DFT results

Q: What does DFT-r2SCAN give for Cu3 Zr1 [No. 59]?
A: The ΔHf is -0.13 eV per atom.

Task: estimate the r2SCAN+rVV10 result for HgSb2 [I4122].
Answer: ΔHf 0.07 eV per atom

Task: estimate the DFT-r2SCAN result for C1 Ta1 V2 [No. 63].
Answer: ΔHf -0.40 eV per atom

Task: estimate the DFT-r2SCAN result for MgAg6Cd [Pmm2].
Answer: ΔHf -0.09 eV per atom

Task: estimate the DFT-r2SCAN result for Gd1 In2 Zn1 [No. 12].
Answer: ΔHf -0.40 eV per atom

Task: estimate the r2SCAN+U result for Ruddlesden-Popper Sr3Cr2O7 [I4/mmm].
Answer: ΔHf -2.73 eV per atom

Task: estimate the DFT-r2SCAN result for Gd3 O3 Sb1 [No. 12].
Answer: ΔHf -3.03 eV per atom

Q: What does DFT-r2SCAN give for Nd3Lu [Pm-3m]?
A: The ΔHf is 0.03 eV per atom.

Task: estimate the DFT-r2SCAN result for Li4 O5 Te1 [No. 2].
Answer: ΔHf -1.91 eV per atom

Task: estimate the DFT-HSE06 result for langasite-type Sr₃Fe₃TaSi₂O₁₄.
Answer: ΔHf -2.69 eV per atom

Q: What does DFT-r2SCAN give for YMg3Ga2 [P6/mmm]?
A: The ΔHf is -0.22 eV per atom.

Task: estimate the DFT-r2SCAN result for MnMoN2 [Pbcm].
Answer: ΔHf -0.64 eV per atom

Task: estimate the r2SCAN+rVV10 result for Bi2 Ge3 In2 [No. 58].
Answer: ΔHf 0.22 eV per atom

Q: What does DFT-r2SCAN give for Al1 C1 Ti3 [No. 127]?
A: The ΔHf is -0.67 eV per atom.

Q: What does DFT-r2SCAN give for ZrNiAl-type ScRuSi?
A: The ΔHf is -0.97 eV per atom.

Task: estimate the DFT-r2SCAN result for Ge1 Ir1 Sc1 [No. 62].
Answer: ΔHf -1.03 eV per atom

Task: estimate the DFT-r2SCAN result for La3 O12 Sc4 Y1 [No. 6].
Answer: ΔHf -3.83 eV per atom

Task: estimate the DFT-r2SCAN result for Al6 O11 Sr2 [No. 58].
Answer: ΔHf -3.33 eV per atom

Task: estimate the DFT-HSE06 result for F2 Ga2 O4 Si1 [No. 62].
Answer: ΔHf -2.52 eV per atom

Q: What does DFT-r2SCAN give for Fe3 Si2 V1 [No. 12]?
A: The ΔHf is -0.33 eV per atom.

Q: What does DFT-r2SCAN give for hexagonal OsB?
A: The ΔHf is -0.26 eV per atom.

Q: What does DFT-HSE06 give for trirutile Bi₂MgO₆?
A: The ΔHf is -1.19 eV per atom.

Task: estimate the DFT-r2SCAN result for NbCuGe [P4/nmm].
Answer: ΔHf -0.35 eV per atom

Task: estimate the r2SCAN+rVV10 result for Hg2In2Te [R-3m].
Answer: ΔHf -0.17 eV per atom

Q: What does r2SCAN+U give for Cu1 O8 W2 Yb1 [No. 13]?
A: The ΔHf is -2.33 eV per atom.

Task: estimate the DFT-HSE06 result for Al2Te3 [Cc].
Answer: ΔHf -0.57 eV per atom
Experimentally, Al2Te3 (phase not stated) has a formation enthalpy of -78 kcal/mol (298 K, combustion microbomb calorimetry).

Task: estimate the DFT-r2SCAN result for pyrochlore Mn₂In₂O₇.
Answer: ΔHf -1.95 eV per atom

Q: What does DFT-r2SCAN give for Ba2 In1 Li2 [No. 15]?
A: The ΔHf is -0.27 eV per atom.

Task: estimate the DFT-r2SCAN result for Ba2NiRuO6 [P-3m1].
Answer: ΔHf -2.01 eV per atom

Q: What does DFT-HSE06 give for Al1 H6 Li3 [No. 148]?
A: The ΔHf is -0.32 eV per atom.
When it is measured, the formation enthalpy is -298.5 kJ/mol (least negative of the experimental literature values in a review).

Task: estimate the DFT-r2SCAN result for Ca2 Ga3 Ge1 [No. 156].
Answer: ΔHf -0.60 eV per atom

Q: What does DFT-r2SCAN give for Ac1 Mn1 O3 [No. 221]?
A: The ΔHf is -3.02 eV per atom.